First-principles data

compound; space group; case; functional; volume per atom [Å^3/atom]; experiment
SbAlP2; P-4m2; at 2 GPa; r²SCAN; 24.0; -
ScGe₃O₆H₃; R3m; -; r²SCAN; 14.1; -
C4H12F4O2S2Sn2; P-1; at 6 GPa; r2SCAN+D3(BJ)-ATM; 9.1; C4H12F4O2S2Sn2 (P-1) at ambient pressure: volume = 11.90 Å³/atom (100 K, diffraction)
Ni3Si4; C2/m; -; PBEsol; 12.4; -
C₂₂H₁₂N₂O₂S; P1̄; at 1 gigapascals; r2SCAN+D3(BJ); 9.2; C22H12N2O2S (P-1) at ambient pressure: volume = 10.21 Å³/atom (173 K, diffraction)
IrCuCoTi; F4̄3m; -; PET-OMat-S (machine-learned potential); 13.3; -
Pt₅Pd; C2/m; at 5 gigapascals; SG4; 14.6; -
PdCo₂Fe₉; P4/mmm; -; r²SCAN; 12.0; -
Ba5SrLa2In8; I4/mmm; -1% biaxial strain in the (100) plane; HSE06; 35.5; -
Ga₃AlAsSb₃; P3m1; biaxially strained by -2% in the (0001) plane; PET-OMat-S (machine-learned potential); 27.7; -
36H-SiC; -; uniaxial strain ε = +4.5% along [0001]; PET-OMAD-S (machine-learned potential); 10.7; unstrained SiC (P3m1): volume = 10.33 Å³/atom (diffraction)
SrCoAl2; P21/m; -; r²SCAN; 20.8; -